First-principles data

CdNiSr [Pnma, #62] was studied in GGA-PBE, where its a-axis length equals 7.545 Å, its b-axis length equals 4.373 Å and its lattice parameter c equals 8.535 Å.

PdPt₃Co₄ [Pmmm, #47] (at 12 GPa) was studied in GGA-PBEsol, where its a-axis length equals 2.613 Å, its b-axis length equals 5.227 Å, its lattice parameter c equals 7.200 Å, its calculated density equals 15.66 g/cm³, its ⟨dNN⟩ equals 2.578 Å and its smallest first-neighbour distance of cobalt equals 2.576 Å.

Within GGA-PBEsol, Ga3AlO6 [R3] (-2.4% uniaxial strain along [1-100]) is found to have an a-axis length of 4.870 Å, a lattice parameter c of 13.42 Å, a calculated density of 5.906 g/cm³, a ⟨dNN⟩ of 1.893 Å, a smallest first-neighbour distance of gallium of 1.903 Å and a maximum distance from Ga to its first-shell neighbors of 2.117 Å.

Ga₄Se₃S [P3m1, #156] was studied in PBE+D3(BJ), where its a-axis length equals 3.726 Å, its lattice parameter c equals 31.52 Å, its calculated density equals 4.800 g/cm³ and its ⟨dNN⟩ equals 2.436 Å.

Hg₂STe [P4̄m2, #115] (+0.5% uniaxial strain along [001]) was studied in GGA-PBEsol, where its a-axis length equals 4.386 Å, its lattice parameter c equals 6.215 Å, its calculated density equals 7.791 g/cm³, its ⟨dNN⟩ equals 2.643 Å, its smallest first-neighbour distance of mercury equals 2.595 Å and its maximum distance from Hg to its first-shell neighbors equals 2.787 Å.

forsterite (Mg₂SiO₄) [Pnma, #62] (at 7.5 GPa) was studied in r²SCAN, where its a-axis length equals 9.943 Å, its b-axis length equals 5.858 Å, its lattice parameter c equals 4.694 Å, its calculated density equals 3.417 g/cm³, its ⟨dNN⟩ equals 1.738 Å and its smallest first-neighbour distance of magnesium equals 2.001 Å. In experiments on Mg2SiO4 (Pnma), a = 10.205, b = 5.984, c = 4.754 Å (295 K, diffraction, on the paper's own axes). In experiments on Mg2SiO4 (Pnma) at ambient pressure, the density is 3.2 g/cm³ (theoretical density).

Pt₃CoGe₄ [Pm, #6] was studied in GGA-PBE, where its a-axis length equals 5.609 Å, its b-axis length equals 3.681 Å, its lattice parameter c equals 6.160 Å, its calculated density equals 12.20 g/cm³, its ⟨dNN⟩ equals 2.454 Å and its interaxial angle β in the conventional cell equals 90.17 degrees.

Within GGA-PBEsol, Zr₂CN [P4/mmm, #123] is found to have an a-axis length of 3.261 Å, a lattice parameter c of 4.609 Å, a calculated density of 7.061 g/cm³, a ⟨dNN⟩ of 2.304 Å, a smallest first-neighbour distance of zirconium of 2.304 Å and a maximum distance from Zr to its first-shell neighbors of 2.306 Å.

FeBaNaO₃ [Cmce, #64] was studied in PBE+U, where its a-axis length equals 5.849 Å, its b-axis length equals 11.32 Å and its lattice parameter c equals 12.90 Å.

HfFe₂SrO₆ [R3, #146] was studied in r²SCAN, where its a-axis length equals 5.380 Å, its lattice parameter c equals 14.07 Å, its calculated density equals 6.692 g/cm³, its ⟨dNN⟩ equals 2.012 Å, its smallest first-neighbour distance of strontium equals 2.427 Å and its maximum distance from Sr to its first-shell neighbors equals 2.653 Å.

Within GGA-PBE, Cu6SnSb [Pmm2] is found to have an a-axis length of 4.333 Å, a b-axis length of 5.575 Å, a lattice parameter c of 4.920 Å, a calculated density of 8.688 g/cm³, a ⟨dNN⟩ of 2.652 Å and a smallest first-neighbour distance of copper of 2.609 Å.

Pt₆NiSi [P4/mmm, #123] was studied in GGA-PBEsol, where its a-axis length equals 3.851 Å, its lattice parameter c equals 7.635 Å, its calculated density equals 18.43 g/cm³ and its ⟨dNN⟩ equals 2.707 Å.

Within GGA-PBE, a 2D sheet of AuHO₂ (remark: doubtful) is found to have an a-axis length of 3.085 Å.

CoFeMn₂ [Immm, #71] was studied in GGA-PBEsol, where its a-axis length equals 2.725 Å, its b-axis length equals 3.948 Å, its lattice parameter c equals 7.976 Å, its calculated density equals 8.696 g/cm³, its ⟨dNN⟩ equals 2.399 Å and its smallest first-neighbour distance of iron equals 2.399 Å.

SrLaFe4O7 [C2] was studied in PBE+U, where its a-axis length equals 8.873 Å, its b-axis length equals 9.366 Å, its lattice parameter c equals 6.309 Å and its interaxial angle β in the conventional cell equals 133.3 degrees.

Within GGA-PBEsol, NiFe₂Mn₃ [Pmm2, #25] (remark: doubtful) is found to have an a-axis length of 2.448 Å, a b-axis length of 3.475 Å, a lattice parameter c of 7.363 Å, a calculated density of 8.889 g/cm³ and a ⟨dNN⟩ of 2.429 Å.